At the PBEsol level, tetragonal TiTaRu2 in P4/mmm (2 GPa) shows an electronic density of states near the Fermi level (within about 0.2 eV) of 0.761 states/eV per atom and a mean carrier speed at the Fermi energy of 3.186 10⁵ m/s.
According to PBEsol, orthorhombic ordered W0.5Mo0.5Ni in Pmm2 (biaxially strained by +0.8% in the (100) plane) has a computed electronic band gap of 0.0 eV.
At the PBE0@PBE level, a sheet of Sn2ZrPtS4Se4 (uniaxial strain of +0.75% in the sheet plane, transverse to the shortest primitive vector) shows a computed electronic band gap of 1.8 eV.
According to PBE, monoclinic Ca4BiNbS8 in C2/m has a B0 of 43 GPa.
At the PBE level, rhombohedral ordered InP0.5As0.5 in R3m shows an average volume per atom of 28 A^3/atom.
According to MACE-MPA-0 (machine-learned potential), monoclinic Pb3SeTe2 in C2/m (ordered Immm structure) has an average volume per atom of 34 A^3/atom.
At the r²SCAN+D3(BJ) level, tetragonal CuSnO2 in P4mm (under biaxial strain of -3.6% in the (001) plane, other dimensions fixed) (remark: doubtful: it relaxed to a cell whose proportions differ from the given one's by over 8%) shows an electronic density of states near the Fermi level (within about 0.2 eV) of 0.234 states/eV per atom, a mean carrier speed at the Fermi energy of 5.115 10⁵ m/s, a strain energy of 41.81 meV/atom and an average of the two in-plane principal stresses (tension taken as positive) of -11.62 GPa.
At the rSCAN level, sillimanite (Al2SiO5) shows a computed direct band gap of 5.792 eV. In the lab, it shows a band gap of 9.1 eV (single crystal, XPS valence edge plus core-level electron energy loss onset).
According to PBEsol, monoclinic Cu2PtO2 in C2/c has an average volume per atom of 12 A^3/atom.
According to PET-OMat-S (machine-learned potential), A15 Mo3Si in Pm-3n has a formation enthalpy of -0.3 eV per atom. As measured, Mo3Si (Pm-3n) has a formation enthalpy of -125 kJ/mol (give or take 0.016, at 298 K, by combustion calorimetry).
At the PBE+D3(BJ) level, trigonal Ag2CuBr3 in P-3m1 (remark: doubtful: the cell is unstable against strain in DFT) shows a B0 of 50 GPa.
At the SevenNet-l3i5 (machine-learned potential) level, monoclinic Bi2CTe in Cm shows a B0 of 49 GPa.
At the PBE level, CsCl-type MgPd shows an average volume per atom of 17 A^3/atom. Measurements on MgPd (Pm-3m) find a volume of 15.19 Å³/atom (diffraction).
According to PBE, Y6ScGaN8 in C2/m (-1% uniaxial strain along [001]) has an average volume per atom of 14 A^3/atom.
According to HSE06, a sheet of MoO2 has a computed electronic band gap of 1.6 eV.
At the PBEsol level, D022 NbAl3 in I4/mmm shows an average volume per atom of 16 A^3/atom.
According to optB88-vdW, rhombohedral SnGeSb2Te5 in R3m has an average volume per atom of 34 A^3/atom.
At the PBE level, double perovskite Ba2NiMoO6 shows a highest spin magnetic moment among all atomic sites of 1.605 Bohr magnetons. Experiment gives it an ordered moment of 2.04 μB (for Ni, neutron powder diffraction).
According to PBEsol, hcp Hf in P63/mmc has a ρ_calc of 13.70 g/cm3, a ⟨dNN⟩ of 3.095 angstrom, a lattice parameter along the a axis of 3.162 angstrom, a cell parameter along the c axis of 4.998 angstrom and a ⟨dNN⟩ (Hf site, 12-fold coordination) of 3.128 angstrom. In experiments on Hf (P63/mmc), the density is 13.1 g/cm³ (hcp, 293 K) and a = 3.2, c = 5.06 Å (hexagonal).
According to PBEsol, FeSi-type RuSi in P213 has an average volume per atom of 13 A^3/atom.
At the PBEsol+D3(BJ) level, trigonal ordered InP0.5Sb0.5 in P3m1 (at the lattice parameters of In2AsSb) (remark: doubtful) shows an electronic density of states near the Fermi level (within about 0.2 eV) of 0.064 states/eV per atom.
According to PBEsol, CuAu-I-type GaAs0.5Sb0.5 (under biaxial strain of +3% in the (001) plane, other dimensions fixed) has a ⟨dNN⟩ of 2.583 angstrom, a shortest Sb nearest-neighbour distance of 2.663 angstrom and a largest Sb–ligand distance in the first coordination shell of 2.663 angstrom.
At the PBE level, cubic MnTe in Fm-3m (biaxially strained by +1% in the (111) plane) (remark: not the ground state) shows a net magnetic moment μ of 2.1 μB per atom.
According to r²SCAN+D4, rhombohedral In4TeSe2S in R3m has a computed electronic band gap of 0.6 eV.